First-principles data

[r2SCAN] monoclinic MoRuV3 [No. 12]: field gradient Vzz (Mo) = -0.30 ×10²¹ V/m², field gradient's asymmetry (Mo) = 0.75, quadrupole coupling size (Mo) = 0.160 MHz, highest NQR line (Mo) = 0.044 MHz, field gradient Vzz (Ru) = -1.63 ×10²¹ V/m², field gradient's asymmetry (Ru) = 0.10
[r²SCAN+rVV10 shifted to the HSE06 gap] triclinic C26H40P2 [No. 2]: refractive index at long wavelengths = 1.72, electronic permittivity = 2.96, refractive index at 589 nm = 1.76, birefringence at long wavelengths = 0.174, birefringence at 589 nm = 0.199, Abbe number = 29
[r2SCAN] tetragonal Ga2Pd5Sn [No. 140]: interband ε2 (3 eV) = 8.5, interband ε2 (5 eV) = 7.3
[r2SCAN] orthorhombic Ir6Sc5Zn [No. 71]: interband ε2 (0.5 eV) = 68, interband ε2 (0.75 eV) = 45, interband ε2 (1 eV) = 47, interband ε2 (1.25 eV) = 38, interband ε2 (1.5 eV) = 26, interband ε2 (2 eV) = 14
[r²SCAN+rVV10 shifted to the HSE06 gap] tetragonal Cd2STe [No. 122]: refractive index at 589 nm (across c) = 2.81, refractive index at 589 nm (along c) = 2.78
[r2SCAN] monoclinic Ba2Ca3Pd2 [No. 12]: energy of formation = -0.4 eV/atom
[r²SCAN+rVV10] orthorhombic AgInTe3U [No. 63]: largest spin moment within a sphere = 2.28 μB, mean spin splitting in the top 1 eV of filled states = 0.011 eV, mean spin splitting in the bottom 1 eV of empty states = 0.010 eV, largest spin polarisation of a current = 6 %, best other order less best altermagnet = -0.5 meV per magnetic atom
[HSE06] orthorhombic BiMnS5Sr2 [No. 36]: calculated least direct gap = 0.84 eV, calculated band gap with spin-orbit coupling = 0.67 eV
[r²SCAN shifted to the HSE06 gap] orthorhombic CaKO4V [No. 63]: refractive index at long wavelengths = 1.84, electronic permittivity = 3.38, refractive index at 589 nm = 1.88, birefringence at long wavelengths = 0.059, birefringence at 589 nm = 0.062, Abbe number = 31
[r2SCAN] monoclinic CmCO [No. 12]: distance to the next valence band of its spin = 0.30 eV
[r2SCAN] tetragonal GaTi3 [No. 139]: mean Bader basin volume (Ti) = 14.3 Å³, mean Bader basin volume (Ga) = 22.7 Å³
[r2SCAN] Y2Zn4Al3 [Cmce]: width of hyperbolic range = 0.00 eV, mean interband ε2 from 800 to 2500 nm = 48
[r2SCAN] tetragonal MnPt2Ti [No. 123]: interband ε2 (3 eV) = 18, interband ε2 (5 eV) = 8.9
[r²SCAN+rVV10] orthorhombic AgGe2Se2Te [No. 36]: volume = 26 Å³/atom
[HSE06] KH2PO4 [Fdd2]: calculated band gap = 7.4 eV; vs expt.: KH2PO4 (I-42d): optical gap = 7.0 eV (approximate one-photon absorption edge)
[r2SCAN] Sr8Ca3 [C2/m]: magnetisation = 0.037 T, spin polarisation at Fermi level = -23 %
[r2SCAN] hexagonal C2InSnV4 [No. 187]: calculated band gap = 0.0 eV
[r²SCAN with spin–orbit coupling] orthorhombic Cs2F5HgRb [No. 71]: valence spin splitting = 0.00 meV, valence spin splitting coefficient α = 0.00 eV Å, conduction spin splitting = 0.00 meV, conduction spin splitting coefficient α = 0.00 eV Å
[r2SCAN] Sr2Pd4CuP3 [P-4m2]: unscreened plasma energy of free electrons = 4.17 eV, least unscreened plasma energy over polarisations = 3.39 eV, lowest plasmon = 14.07 eV, plasmonic quality −ε1/ε2 at 633 nm = 0.13, sunlight absorbed by an opaque piece = 47 %, daylight through a 10 nm film = 40 %
[r²SCAN+rVV10] monoclinic C7H5NSSe [No. 14]: hole mass (along b) = 4.0 m_e, hole mass (at 11° from c) = 21 m_e, hole mass (at 11° from the normal to the bc plane) = 36 m_e
[r²SCAN+rVV10] triclinic C20H28S4 [No. 2]: volume = 9 Å³/atom; vs expt.: volume = 9.83 Å³/atom (293 K, diffraction)
[r2SCAN] monoclinic CuIrS2 [No. 11]: electron density of states mass = 1.2 m_e, effective density of conduction states at 300 K = 3.2e+19 per cm³, distance to the next conduction band = 0.52 eV, hole mass = 0.87 m_e, hole density of states mass = 3.3 m_e, effective density of valence states at 300 K = 1.5e+20 per cm³
[r2SCAN] tetragonal Pt3Rh [No. 139]: nearest neighbours (Pt–Pt) = 2.76 Å, nearest neighbours (Rh–Pt) = 2.76 Å
[r2SCAN] monoclinic Ca2MgZn2 [No. 15]: mean Bader basin volume (Ca) = 16.6 Å³, mean Bader basin volume (Mg) = 17.0 Å³, mean Bader basin volume (Zn) = 37.7 Å³